DFT results

According to MACE-MPA-0 (machine-learned potential), C1 Hf1 N1 Zr1 (Pmn21) (remark: without LO-TO splitting) has a highest optical phonon frequency at Γ of 647 cm-1.
At the GGA-PBE level, Cu2 Mo1 Rh1 (P-6m2) shows an average DOS within approximately ±0.4 eV of the Fermi level of 0.833 states/eV per atom.
According to GGA-PBE, a film with its surfaces parallel to the (001) planes of O3 Sn1 Zn1 (about 12 Å thick, with selenium in place of the outermost oxygen) (remark: doubtful) has a workfunction of 4.8 eV.
According to revTPSS, the (0001) facet of ilmenite-type MgSnO3 (18.8 Å thin film) has an ionization potential (IP) of 6.1 eV.
At the GGA-PBE level, Fe6 Ir1 Ni3 Ru2 (Cmmm) (remark: doubtful: it includes the strain energy of another functional's geometry) shows a formation enthalpy of 0.1 eV/atom.
At the rVV10 level, a neutral Se vacancy (VSe) in Pd1 Se2 (Pbca) (24-site supercell, μ_Se at the Se-rich limit) shows an E_form of 1.1 eV.
At the optB88-vdW level, neutral W on the Ta site (WTa) in Mo1 Nb1 Ta1 W5 (R3m) (pure-element reservoirs, 32-atom supercell) (remark: doubtful: it includes the strain energy of another functional's geometry) shows an E_form of 0.2 eV.
According to GGA-PBE, the (010) facet of Ir1 Ni1 Si2 (Pmn21) (10.5 Å thin film) has a γ_surf of 2.4 J/m^2.
According to GGA-PBEsol, the (110) facet of tetragonal WSi2 (9.1 Å thin film) has a γ_surf of 2.5 J/m^2.
At the GGA-PBE level, Cu1 O1 (P42/mmc) shows a mean atomic volume of 11 Å3/atom. Experimentally, Cu1 O1 (C2/c) has a volume of 10.13 Å³/atom (diffraction).
According to GGA-PBEsol, the (111) facet of cubic BaCl2 (Fm-3m) (4.2 Å thin film) has a conduction band minimum below the vacuum level of 1.8 eV.
According to MS2, Hg-site Ga (GaHg) in a sheet of Hg1 O4 S1 (substituted fraction x = 1/4) has a total magnetization of the cell of 1 μB and a largest local spin magnetic moment μ_spin of 0.408 μB.
At the GGA-PBE level, a neutral Pt vacancy (site 2 of 2) in Pt2Ni2GeSi3 (Pm) (32-atom cell) shows an average DOS within approximately ±0.4 eV of the Fermi level of 0.284 states/eV per atom.
At the GGA-PBEsol level, the (11-20) facet of ordered ZnSe0.5S0.5 (P3m1) (9.7 Å thin film) shows an ionization potential (IP) of 5.9 eV.
According to GGA-PBEsol, Co1 Fe2 Ni2 (Imm2) has a calculated bandgap of 0.0 eV.
At the PBE+D3(BJ) level, S1 Se2 (C2) shows a mean atomic volume of 24 Å3/atom.